Measurements on IrSc (Pm-3m) find a volume of 16.48 Å³/atom (diffraction). According to RPBE, B2 IrSc (space group Pm$\bar{3}$m) has a cell volume per atom of 17.2 Å³ per atom.
Experimentally, CuNd2O4 (I4/mmm) has a = 3.941, c = 12.163 Å (CuNd2O4 type (T')). At the DFT-LDA level, T′-CuNd2O4 (space group I4/mmm, #139) shows a cell parameter a of 3.882 Å and a c of 12.095 Å.
At the HSE level, Sr$_2$CaWO$_6$ (strontium calcium tungsten oxide) (space group P2$_1$/c) shows a heat of formation of -2.85 eV/atom.
As measured, GaN (P63mc) has a zone-centre LO phonon of 91 meV. According to B3LYP, GaN (gallium nitride) (remark: the highest of several in any direction) has a longitudinal-optical (LO) phonon frequency at the Brillouin zone center of 734 cm⁻¹.